In₆PAs₃Sb₂ (P3m1) by r2SCAN meta-GGA (remark: doubtful; metallic, and in good metals electrons carry most of the heat; the lattice part leaves out scattering by electrons, so may be too high) → lattice thermal conductivity along the c axis at 300 K 8.843 W/(m K)
4H-zinc sulphide by HSE06 hybrid DFT → theoretical band gap 3.44 eV [lab value: band gap 3.85 eV (4H)]
tin disulfide (SnS₂) (R-3m), +0.8% biaxial strain in the (0001) plane by r2SCAN+D3(BJ) → energy relative to the unstrained cell 1.473 meV/atom, mean in-plane stress, positive in tension 1.262 GPa
Li₂CdGeS₂Se₂ (C2) by r2SCAN meta-GGA → theoretical smallest direct gap 2.271 eV
BaPbSn₂F₈ (Imm2) by SevenNet-0 (machine-learned potential) → volume 19.1 Å³ per atom
Mg₂Y₃In (P-3m1) by r2SCAN meta-GGA → energy of formation -0.34 eV per atom
LiFeHf₂O₆ (R3), on the lattice of LiFeTi2O6 by vdW-DF-cx+U → net moment 0.50 μB per atom
CuZn₂Ge (Pmm2) by r2SCAN+SOC → density of states within about 0.2 eV of the Fermi level 0.273 states/eV per atom, mean Fermi velocity 9.637 10⁵ m/s
Cd₂Zn₂S₃Te (R3m), -1% biaxial strain in the (0001) plane by HISS+SOC → theoretical smallest direct gap 0.444 eV, energy relative to the unstrained cell 1.721 meV/atom, mean in-plane stress, positive in tension -1.154 GPa
Zr₂Ir₃In₂ (R-3m) by GGA-PBEsol → bulk modulus 165 GPa
MgZnSi (F-43m) by r2SCAN meta-GGA → density of states within about 0.4 eV of the Fermi level 0.080 states/eV per atom, highest zone-centre vibration of the computed cell 330.4 cm⁻¹
VAgGa₂ (P4/mmm) by PET-OMAD-S (machine-learned potential) → volume 14.8 Å³ per atom
Ca₂HgO₃ (R-3m) by r2SCAN meta-GGA → energy of formation -2.35 eV per atom
ordered HgSe₀.₅Te₀.₅ (R3m), +1.5% biaxial strain in the (11-20) plane by Stillinger-Weber (force field) → lowest optical phonon at the zone centre (negative if imaginary) 27.71 cm⁻¹
RbYSSe (R3m) by PET-OMAD-S+D3(BJ) (machine-learned potential) → bulk modulus 47 GPa
AlTiZnGa (Pmmm) by HSEsol → volume 14.6 Å³ per atom
Ga₃AlN₃Sb (Cm), on the lattice of In3AlN3Sb by HSE12s+SOC (remark: doubtful) → theoretical smallest direct gap 0.545 eV
L12 Fe₃Ge, -1.6% biaxial strain in the (001) plane by LDA+SOC → density of states within about 0.2 eV of the Fermi level 0.948 states/eV per atom, largest spin moment on one atom 2.129 μB, largest orbital moment on one atom, in size 0.073 μB [lab value: unstrained Fe3Ge (Pm-3m): ordered moment 2.2 μB (for Fe, magnetization and Mossbauer spectroscopy)]
yttrium niobate (YNbO₄) (I4₁/amd) by SOGGA → theoretical band gap 4.07 eV [lab value: YNbO4 (monoclinic fergusonite, C2/c): band gap 4.55 eV (powder, UV-vis diffuse reflectance)]
SrPbSSe (R3m) by PET-OMAD-S (machine-learned potential) → lowest optical phonon at the zone centre (negative if imaginary) 56.07 cm⁻¹, mean lattice thermal conductivity at 300 K 1.380 W/(m K), lattice thermal conductivity across the c axis at 300 K 1.331 W/(m K), lattice thermal conductivity along the c axis at 300 K 1.477 W/(m K), mean lattice thermal conductivity at 300 K with a single isotope of each element 1.384 W/(m K)
Zn3SSe2 (Immm) by r2SCAN meta-GGA → volume 17.9 Å³ per atom
ordered TiSi₀.₅Ge₀.₅ (Pm) by HSE06 hybrid DFT → volume 15.1 Å³ per atom
CBiO₃ (R-3m) by rVV10 → volume 13.9 Å³ per atom
Mg₂NiIr (Fm-3m) by GGA-PBEsol → elastic constant C44 94.32 GPa, Poisson's ratio (Hill average) 0.302, longitudinal speed of sound in a polycrystal 4.825 km/s, transverse speed of sound in a polycrystal 2.570 km/s, elastic Debye temperature 353.2 K
potassium hexafluorotantalate (KTaF₆) (Fm-3m) by DSH → theoretical band gap 13.98 eV
barium pyrovanadate (Ba₂V₂O₇) (C2/m) by rev-vdW-DF2 → energy of formation -2.95 eV per atom
Ru₂NiAl₃ (P-3m1), +4.5% biaxial strain in the (0001) plane by DFT-LDA → density of states within about 0.2 eV of the Fermi level 0.255 states/eV per atom, energy relative to the unstrained cell 64.36 meV/atom, mean in-plane stress, positive in tension 17.14 GPa
Ga3AlP2Sb2 (R3m), -1.2% uniaxial strain along [11-20] by PET-OMAD-S (machine-learned potential) → lowest optical phonon at the zone centre (negative if imaginary) 37.75 cm⁻¹
Cd4SnSiO8 (F-43m) by r2SCAN meta-GGA → energy of formation -1.68 eV per atom
LuScV₂O₈ (I-4m2) by GGA-PBEsol → lowest optical phonon at the zone centre (negative if imaginary) 92.11 cm⁻¹
LiSrAs (P-6m2) by PBEsol+D3 (remark: doubtful) → hole mass (harmonic mean over directions) 0.502 m_e
alpha-germanium nitride, +2.4% uniaxial strain along [11-20] by r2SCAN meta-GGA → lattice constant a 8.217 Å, lattice constant c 5.910 Å, density 5.184 g/cm³, mean distance to the nearest neighbour 1.836 Å, shortest distance from Ge to its first shell of neighbours 1.824 Å, longest distance from Ge to its first shell of neighbours 1.863 Å [lab value: unstrained Ge3N4 (α, P31c): a = 8.202, c = 5.941 Å, density 5.25 g/cm³]